Computed values

At the r2SCAN meta-GGA level, AuInO2 in P63/mmc, no. 194 shows a compression modulus of 140 GPa. At the r2SCAN+rVV10 level, Nb3AsTe3 in P63/m, no. 176 shows a compression modulus of 76 GPa. At the r2SCAN meta-GGA level, yttrium molybdate (Y2Mo3O12) in C2/c, no. 15 shows a compression modulus of 79 GPa. According to r2SCAN meta-GGA, Mn5FeCo6 in Cmmm, no. 65 has a compression modulus of 208 GPa. According to r2SCAN+rVV10, yttrium tetraboride (YB4) in P4/mbm, no. 127 has a compression modulus of 185 GPa. In the lab, it shows a bulk modulus of 185 GPa (powder, high-pressure X-ray diffraction). According to r2SCAN meta-GGA, Gd3LuMo6O24 in P1 has a compression modulus of 70 GPa. At the r2SCAN+rVV10 level, BaSr2O3 in P-3m1, no. 164 shows a compression modulus of 90 GPa. At the r2SCAN+U level, Ba2Ti13O22 in Cc shows a compression modulus of 156 GPa.